chalcopyrite ZnGeP2, -1% equibiaxial strain in (110) | r2SCAN meta-GGA | lowest optical phonon at the zone centre (negative if imaginary): 100.2 cm⁻¹ | mean electronic relative permittivity: 10.47 | long-wavelength refractive index (mean over directions): 3.237; vs expt.: unstrained ZnGeP2 (chalcopyrite, I-42d): electronic permittivity = 10.07, refractive index = 3.09
rhombohedral ordered Ga0.5Al0.5N (R-3m), external pressure of 4.5 GPa | HSE06 hybrid DFT | calculated smallest direct gap: 4.447 eV
rhombohedral Sc2 Si1 Te1 (R-3m) | AM05 | lowest optical phonon at the zone centre (negative if imaginary): 142.9 cm⁻¹
NaBeSb (P63/mmc) | DFT-LDA | formation energy: -0.17 eV/atom
orthorhombic C1 Si1 Ta2 (Pmn21) | r2SCAN meta-GGA | density: 11.83 g/cm³ | mean distance to the nearest neighbour: 2.259 Å | lattice constant a: 3.046 Å | lattice constant b: 6.850 Å | lattice constant c: 5.408 Å | mean distance from the Ta site to its first shell of neighbours: 2.142 Å
TiNbSiC (P-6m2) | r2SCAN meta-GGA | resistivity from phonons at 300 K (in the basal plane): 33.09 μΩ cm | resistivity from phonons at 300 K (along c): 40.96 μΩ cm | electron-phonon coupling constant λ: 0.711 | electrons' mean free path at 300 K: 3.984 nm
VGeW (I4mm) | GGA-PBEsol | density of states within about 0.2 eV of the Fermi level: 0.955 states/eV per atom | mean Fermi velocity: 3.219 10⁵ m/s | shear modulus (Hill average): 89.48 GPa | Young's modulus (Hill average): 236.8 GPa | elastic constant C11: 324.5 GPa | elastic constant C12: 166.6 GPa
orthorhombic Cd1 Cu1 O4 V1 (Cmcm) | GGA-PBEsol | volume: 12.3 Å³/atom; vs expt.: volume = 12.72 Å³/atom (diffraction)
tetragonal ordered Ta2.5Nb0.5C2 (P4/m), external pressure of 1.5 GPa | r2SCAN meta-GGA | change in volume: -0.507 %
cubic Cs2 O6 Os1 Sr1 (Fm-3m) | r2SCAN meta-GGA | formation energy: -1.85 eV/atom
tetragonal Cu1 Ir2 Mo1 (I4/mmm) | optB86b-vdW | formation energy: -0.13 eV/atom
CsCl-type CoHf, in the unit cell of CoIn | PBEsol+DMFT | largest lasting moment of a d shell in the paramagnet: 0.414 μB | largest instantaneous moment of a d shell: 1.468 μB | mass enhancement of the quasiparticles: 1.597
wolframite-type ScNbO4, -1% uniaxial strain parallel to [001] | GGA-PBEsol | volume: 11.5 Å³/atom
LaP2O4I (P4/mmm) | GGA-PBEsol | volume: 15.1 Å³/atom
tetragonal Rh1 V8 (I4/mmm), uniaxial [001] strain of +2.4%, laterally clamped | HSE06 hybrid DFT | density of states within about 0.2 eV of the Fermi level: 0.788 states/eV per atom | energy relative to the unstrained cell: 7.827 meV/atom | uniaxial stress, positive in tension: 8.038 GPa
orthorhombic Ba2 Cu1 Pd1 Sn6 (Amm2) | optB88-vdW (remark: doubtful: it includes the strain energy of another functional's geometry) | formation energy: -0.56 eV/atom
monoclinic ordered CaMg2Te1.5S1.5 (C2/m) | GGA-PBEsol | mean electron effective mass: 0.42 m_e
ZrNbMn2 (P4/mmm) | PET-OMat-S (machine-learned potential) | bulk modulus: 165 GPa
trigonal F1 O1 Ru1 (P3m1) | HSE06 hybrid DFT (remark: doubtful: it includes the strain energy of another functional's geometry) | formation energy: -1.14 eV/atom
monoclinic N2 O2 Te3 (C2/c) | r2SCAN+D3(BJ) | volume: 17.6 Å³/atom
rhombohedral C1 Zr2 (R-3m) | r2SCAN meta-GGA | bulk modulus: 124 GPa
tetragonal ordered AgIn0.5Ga0.5Te2 (I-4) | HSE06 hybrid DFT | lowest optical phonon at the zone centre (negative if imaginary): 32.53 cm⁻¹
trigonal C4 Nb2 Si1 Ti1 (P3m1), +1.6% uniaxial strain parallel to [11-20] | HSE06 hybrid DFT | density of states within about 0.2 eV of the Fermi level: 0.275 states/eV per atom | energy relative to the unstrained cell: 1.491 meV/atom | uniaxial stress, positive in tension: 2.343 GPa
tetragonal In1 O4 P1 (I41/amd) | r2SCAN meta-GGA | mean electron effective mass: 0.36 m_e